At the MACE-MPA-0 (machine-learned potential) level, VRuNiPt (Pmmm) shows a V/N of 13.3 Å³ per atom. According to MACE-MPA-0 (machine-learned potential), PdRhAl4 (#123) (periodic 1/1 multilayer) has a V/N of 17.1 Å³ per atom. At the HSE level, LaTaO4 (#36) shows a V/N of 13.7 Å³ per atom. Measurements on it find a volume of 13.72 Å³/atom (diffraction). According to PET-MAD-S 1.6 (machine-learned potential), ordered LaZn0.5Cd0.5Si (#44) (periodic 1/1 multilayer) has a V/N of 23.8 Å³ per atom. According to r²SCAN, Hf4ZnSn (P4/mmm) (1 + 1 superlattice) has a V/N of 20.9 Å³ per atom. According to SevenNet-0 (machine-learned potential), CoRhIn4 (#47) (periodic 2/2 multilayer) has a V/N of 20.7 Å³ per atom. At the DFT-LDA level, Cu2ScAlO4 (#166) (periodic 1/1 multilayer) shows a V/N of 10.9 Å³ per atom. At the r²SCAN level, NbWC2 (#25) (periodic 3/3 multilayer) shows a V/N of 11.0 Å³ per atom. According to OFR2, ordered Hf0.5Zr0.5CuGa (#187) (periodic 2/2 multilayer) has a V/N of 15.9 Å³ per atom. At the PET-OMat-S (machine-learned potential) level, TaMoIr4Co2 (#6) (periodic 1/1 multilayer) shows a V/N of 14.0 Å³ per atom. According to HSE, BaCaZrPbO6 (#8) (periodic 1/1 multilayer) has a V/N of 14.2 Å³ per atom. According to GGA-PBEsol, ordered Sn0.5Ge0.5Se0.5Te0.5 (#160) has a V/N of 26.4 Å³ per atom. According to GGA-PBEsol, TiCo2Pt (#123) has a V/N of 12.4 Å³ per atom. At the PET-MAD-S 1.6 (machine-learned potential) level, Ta3Ti3Ge2 (#155) (periodic 1/1 multilayer) shows a V/N of 16.3 Å³ per atom. At the r²SCAN level, La2Y2GePTe2 (#65) (periodic 1/1 multilayer) shows a V/N of 29.5 Å³ per atom. At the GGA-PBEsol level, Cd4Ag (#87) shows a V/N of 19.4 Å³ per atom.